Calculated properties

Within PET-OMat-S (machine-learned potential), Hf2V3Mn [R-3m] is found to have a volume per atom of 16 Å^3/atom.

Ag4Cu [Fmmm] was studied in DFT (r2SCAN), where its volume per atom equals 16 Å^3/atom.

Hf2PtAl3 [Cmmm] was studied in TM, where its volume per atom equals 17 Å^3/atom.

Within SCAN, WMnCrAl [F-43m] is found to have a volume per atom of 13 Å^3/atom.

TiGe2O6 [P-31m] was studied in DFT (r2SCAN), where its volume per atom equals 10 Å^3/atom.

Ba2BiTaO6 [C2/m] (+2% uniaxial strain along [001]) was studied in BEEF-vdW, where its volume per atom equals 16 Å^3/atom.

Ba4Zr3PbO12 [Im-3m] was studied in r2SCANh, where its volume per atom equals 15 Å^3/atom.

Within DFT (r2SCAN), Ba2Sb [Fm-3m] is found to have a volume per atom of 47 Å^3/atom.

Within r2SCAN+D3(BJ), LiRb2N [P-4m2] is found to have a volume per atom of 27 Å^3/atom.

Within PET-OMAD-S (machine-learned potential), Pb3ZnSTe3 [Amm2] is found to have a volume per atom of 31 Å^3/atom.

K2MgZnAu2Se4 [C222] was studied in r2SCAN+D3(BJ), where its volume per atom equals 26 Å^3/atom.

TiRuCoGa [F-43m] (at 2 GPa) was studied in DFT (r2SCAN), where its volume per atom equals 13 Å^3/atom.

In experiments on unstrained InP (F-43m), the volume is 25.03 Å³/atom (diffraction). Within MACE-MPA-0 (machine-learned potential), WZ indium phosphide (-1.6% uniaxial strain along [11-20]) is found to have a volume per atom of 27 Å^3/atom.

Within PET-OMat-S (machine-learned potential), PbZn3S2Te2 [R3m] is found to have a volume per atom of 28 Å^3/atom.

Cd2TiSe2S2 [Fmm2] was studied in DFT (PBEsol), where its volume per atom equals 26 Å^3/atom.

SrCaAuSb [F-43m] (+0.75% uniaxial strain along [100]) was studied in DFT (PBEsol), where its volume per atom equals 27 Å^3/atom.